ErCuAl (P-62m): theory against experiment

### Lattice constant c
| source | value | notes |
|---|---|---|
| DFT (PBEsol) | 3.961 Å | calculated |
| lab | 4.016 Å | 296 K, X-ray diffraction |
| lab | 4.002 Å | ZrNiAl type |
| lab | 4.003 Å | Fe2P type |

### Lattice constant a
| source | value | notes |
|---|---|---|
| DFT (PBEsol) | 6.937 Å | calculated |
| lab | 6.974 Å | ZrNiAl type |

### Net moment
| source | value | notes |
|---|---|---|
| r2SCAN meta-GGA | 0.999 μB/atom | calculated |
| DFT (PBEsol) | 0.863 μB/atom | calculated |
| LDA+U | 1.006 μB/atom | calculated |
| HSE06 hybrid DFT | 1.028 μB/atom | calculated |
| TASK | 1.048 μB/atom | calculated |
| lab | 2.42 μB | saturation moment per atom, Fe2P type, printed per rare-earth atom |